Computed values

r2SCAN+rVV10 gives BiAuOF2 in P21/m (no spin) a cell volume per atom of 15.5 Å³/atom.

r2SCAN+DMFT at 600 K predicts that AlNiO2 in C222 (double counting: following, bands: r2scan, kelvin: 600) has a fractional character of one magnetic ion type at the poorer band-gap edge from DMFT of 0.00 %.

r²SCAN predicts that ordered CoGa0.5Al0.5 in P-6m2 has a maximum local magnetic moment of 1.52 μ_B, a μ0M of 0.00 T, a magnitude of the spin polarisation P at the Fermi energy of 0.00 % and an energy gain of the FM state over the most stable alternative spin configuration of -27.9 meV per magnetic atom.

r²SCAN gives Ga2MoB in P2/c a magnetic moment of 0.00 μB/atom.

r2SCAN+rVV10 predicts that CTeO5 in P-1 has a formation energy from the elements of -1.13 eV atom⁻¹.

r²SCAN gives LiNbO3-type zinc metastannate a crystal density of 6.86 g/cm³ and an E_coh per atom of 4.39 eV atom⁻¹.

r²SCAN gives Mo5CrTbS8 in P1 (remark: 4f moments left out) a maximum local magnetic moment of 1.59 μ_B, a μ0M of 0.00 T and an energy gain of the FM state over the most stable alternative spin configuration of -4 meV per magnetic atom.

r²SCAN predicts that CaCoCH in P42/mmc has a formation energy from the elements of -0.01 eV atom⁻¹.

PBEsol+DMFT at 600 K with a fixed double counting, paramagnetic gives AlFeSi in Cmce a band gap of the paramagnetic state from DMFT of 0.0 eV, a mass enhancement m*/m from DFT+DMFT of 2.08, a DMFT-calculated electronic heat capacity coefficient per f.u. of 18.4 mJ/(mol K²), a maximum DMFT instantaneous local moment √⟨m_z²⟩ of 1.76 μ_B and a largest screened local moment along one axis from paramagnetic DMFT of 0.78 μ_B.

r²SCAN predicts that AcKGe in Pnma has a crystal density of 5.05 g/cm³, an E_compound − E_competing phases of 99 meV atom⁻¹ and an E_coh per atom of 3.22 eV atom⁻¹.

r2SCAN+rVV10 predicts that MgGe2Bi2 in P3 has a cell volume per atom of 28.0 Å³/atom.

r²SCAN gives NbLaO3 in P4/mbm a crystal density of 7.00 g/cm³, an E_compound − E_competing phases of 223 meV atom⁻¹, an E_coh per atom of 6.79 eV atom⁻¹ and a Fermi-level density of states of 0.42 per eV per atom.

r²SCAN predicts that Cu2MnCr2WSr3 in P-3m1 has a crystal density of 5.10 g/cm³, an E_compound − E_competing phases of 60 meV atom⁻¹ and a Fermi-level density of states of 0.48 per eV per atom.

r2SCAN+rVV10 predicts that MnBiO2F in Cc has a magnetic moment of 0.00 μB/atom.

r²SCAN predicts that YGeO3 in C2/m has a crystal density of 4.78 g/cm³, an E_compound − E_competing phases of 45 meV atom⁻¹ and an E_coh per atom of 6.10 eV atom⁻¹.

r²SCAN gives Sc3Ge2 in R3m a magnetic moment of 0.00 μB/atom.

revTPSS gives Mn6GaGe in P4/mmm a cell volume per atom of 12.1 Å³/atom.

r²SCAN gives Sr4O6S2 in P1 a cell volume per atom of 17.9 Å³/atom.

r²SCAN predicts that MgMn2Zn in P3m1 has a cell volume per atom of 16.0 Å³/atom.

r2SCAN+U predicts that MnSnP2O8 in P21/m has a cell volume per atom of 12.3 Å³/atom.

r²SCAN gives hexagonal diamond tin a cell volume per atom of 35.4 Å³/atom. As measured, Sn (I41/amd) has a volume of 27.06 Å³/atom (298 K, diffraction).

r²SCAN gives Ti2GeO2 in Cmcm a cell volume per atom of 12.9 Å³/atom.

r2SCAN+rVV10 gives HfAl2Se5 in P21/m a calculated band gap of 0.17 eV.

r²SCAN gives InZn2N in P1 a crystal density of 7.05 g/cm³, an E_compound − E_competing phases of 39 meV atom⁻¹, an E_coh per atom of 2.54 eV atom⁻¹ and a Fermi-level density of states of 0.13 per eV per atom.